Computed values

ordered Sn0.25Ge0.75Se0.75Te0.25 in Amm2, orthorhombic
functional: BEEF-vdW
computed E_g: 0.60 eV

Zr3MgN4(100) surface in I4/mmm, tetragonal, 6.8-Å-thick slab
functional: r²SCAN
mean nearest-neighbour distance: 2.190 Å
z_max − z_min of the slab's atomic positions: 4.657 Å
separation of the closest pair of atoms: 2.138 Å

TiCaSb2(11-20) surface in R3m, rhombohedral, 6.0-Å-thick slab
functional: HSE06
computed E_g: 0.54 eV

Mn3Pd4Zn in I4/mmm, neutral Pd vacancy, 32-atom cell, from the pure elements
functional: PBEsol
defect formation energy: 2.11 eV

ZnRbI3 in C2/m, monoclinic
functional: HSEsol
remark: doubtful
hole conductivity effective mass (directional harmonic mean): 0.970 m0

Ag6Pd7(10-11) surface in R-3m, rhombohedral, 8.8-Å-thick slab
functional: r²SCAN
mean nearest-neighbour distance: 2.686 Å
z_max − z_min of the slab's atomic positions: 8.114 Å
separation of the closest pair of atoms: 2.586 Å

Mo5Ta3 in I4mm, tetragonal, neutral molybdenum vacancy (site 4 of 4), Mo-rich limit, 32-atom supercell
functional: MACE-MPA-0 (machine-learned potential)
defect formation energy: 3.53 eV

Al3NiNb2(10-10) surface in P6_3/mmc, hexagonal, 13.3-Å-thick slab
functional: SOGGA
work function Φ: 4.07 eV

Ga4AlP4Sb in Cm
functional: PBEsol
transverse sound velocity v_t of the polycrystalline aggregate: 3.294 km/s
Θ_D (elastic): 390.6 K

Al3Pd5 in Pbam, orthorhombic, cadmium-on-palladium substitution (next to 6 Al and 7 Pd), 1-in-20 replacement
functional: rev-vdW-DF2
DOS within ~0.4 eV of E_F: 0.349 states/eV per atom

RhMnTe(110) surface in F-43m, cubic, 6.4-Å-thick slab
functional: PBEsol
magnetic moment: 1.33 μB per atom

RbMgAgTe2 in I-4m2, (100) surface, 13.4 Å film
functional: HISS+SOC
remark: doubtful: the cells may differ in a second way, such as a distortion that only some of them made, so their differences needn't come from the stated change
computed minimum direct band gap: 2.442 eV

In2Cu6Au in C2/m, monoclinic
functional: HSE06
heat of formation: -0.07 eV atom⁻¹

FeSbSe(010) surface in P2_1/c, monoclinic, 12.1-Å-thick slab
functional: v2-sregTM
remark: doubtful: the gap is so narrow that the bands may be crossed or inverted
computed E_g: 0.14 eV

V2RuIrRh8 in C2/m
functional: WC
remark: doubtful: it includes the strain energy of another functional's geometry
energy relative to the composition-weighted average of VIrRh4 and VRuRh4 in their Cmmm forms: -0.999 meV/atom

Cu3Ag(110) surface in P4/mmm, tetragonal, 11.4-Å-thick slab
functional: LDA
work function Φ: 4.73 eV

Fe5Ga in Cmmm, (100) surface, 3.9 Å film
functional: HSE12
remark: doubtful: it includes the strain energy of another functional's geometry
surface energy: 1.84 J m⁻²

CuH3NCl in I213, S substituting for Cl, 1 in 8
functional: PBEsol
substitutional energy: 1.75 eV

AlCu6Co in R-3m, rhombohedral
functional: PBEsol
second-order elastic constant C44: 34.73 GPa
largest single-site spin moment (m_max): 1.391 μ_B

RuCo2Ni3Al6 in I4mm, neutral Co vacancy (14-fold site), 24-atom cell, from the pure elements
functional: HSE06
remark: doubtful: it includes the strain energy of another functional's geometry
defect formation energy: 1.15 eV

Ni2La2O5(101) surface in P4_2/m, tetragonal, 8.3-Å-thick slab
functional: HSE06
conduction band minimum below the vacuum level: 2.78 eV

PbSbO2I in Cmcm, orthorhombic
functional: HISS
remark: doubtful
hole conductivity effective mass (directional harmonic mean): 0.803 m0

Co5W(10-10) surface in P-62m, hexagonal, 15.1-Å-thick slab
functional: r²SCAN
remark: doubtful
work function Φ: 4.53 eV

ZrYP2(11-20) surface in R-3m, rhombohedral, 13.3-Å-thick slab
functional: PBEsol
computed E_g: 0.00 eV

Zr3O4 in Fmmm, orthorhombic
functional: SevenNet-l3i5 (machine-learned potential)
atomic volume: 12.7 A^3/atom

Os7Sc4Ge6 in Im-3m, cubic, neutral osmium vacancy (6-fold site), simulation box of 34 atoms
functional: r²SCAN
average outward breathing displacement of the defect's nearest neighbours: 0.061 Å
largest displacement magnitude among host-lattice atoms: 0.071 Å

AlY3O in Pm-3m, cubic
functional: r²SCAN
DOS within ~0.4 eV of E_F: 0.564 states/eV per atom

Ba2GeNAs(010) surface in P2_1/m, monoclinic, 6.3-Å-thick slab
functional: HSE12
computed minimum direct band gap: 0.977 eV

TmMg in Pm-3m, cubic
functional: r²SCAN
atomic volume: 27.9 A^3/atom
lab value: volume = 26.35 Å³/atom (diffraction)

Bi2S2Se in R-3m, rhombohedral, 2D form, 1-layer slab
functional: r²SCAN+D4
IP: 6.62 eV

GaNiPtSc(10-10) surface in P6_3mc, hexagonal, 3.6-Å-thick slab
functional: PBEsol
remark: doubtful
DOS within ~0.2 eV of E_F: 0.732 states/eV per atom

AgCaSr in I4mm, tetragonal, neutral strontium vacancy, vs. pure elements, 27 atoms/cell
functional: PBEsol
defect formation energy: 1.13 eV